Computed values

Experimentally, CeO2 (Fm-3m) has an electronic permittivity of 5.31 (fluorite). With r2SCAN with independent particles and HSE06's gap, we obtain for ceria (ceric oxide) (structure relaxed at the r²SCAN level) an electronic part of the relative permittivity (εel) of 5.74.

Experimentally, ZrO2 (Fm-3m) has a zone-centre TO phonon of 354 cm⁻¹ (fluorite). Calculations on cubic zirconium(IV) oxide with r2SCAN+D4 yield an ωTO(Γ) of 248 1/cm.

In the lab, PbWO4 (I41/a) shows a formation enthalpy of -1121 kJ/mol (298 K, Kubaschewski's thermochemical tables). With BEEF-vdW, with its ensemble's spread, we obtain for scheelite-type lead tungsten oxide a formation energy from the elements of -1.98 eV per atom.

Experiment gives HfB2 (P6/mmm) a formation enthalpy of -80 kcal/mol (298 K). With r2SCAN, we obtain for AlB2-type hafnium diboride a formation energy from the elements of -1.07 eV per atom.

With r2SCAN+rVV10, we obtain for fluorite-type LaH2 (space group Fm-3m) a total magnetic moment per atom of 0.00 μB/atom.

With PBE0, we obtain for tetragonal strontium copper oxide SrCu2O2 (space group I41/amd) a volume of 14.8 Å3/atom.

In the lab, Cr2AlC (P63/mmc) shows a bulk modulus of 138 GPa (polycrystal, ultrasonic speeds of sound). Calculations on chromium aluminium carbide MAX phase (space group P63/mmc) with PBE yield a bulk modulus B0 of 176 GPa.

Measurements on Rh2MnGe (Fm-3m) find a saturation moment per atom of 1.16 μB (L2_1 Heusler). Calculations on L21 Rh2MnGe with rVV10 (remark: in its own antiferromagnetic order) yield a total magnetic moment per atom of 0.00 μB/atom.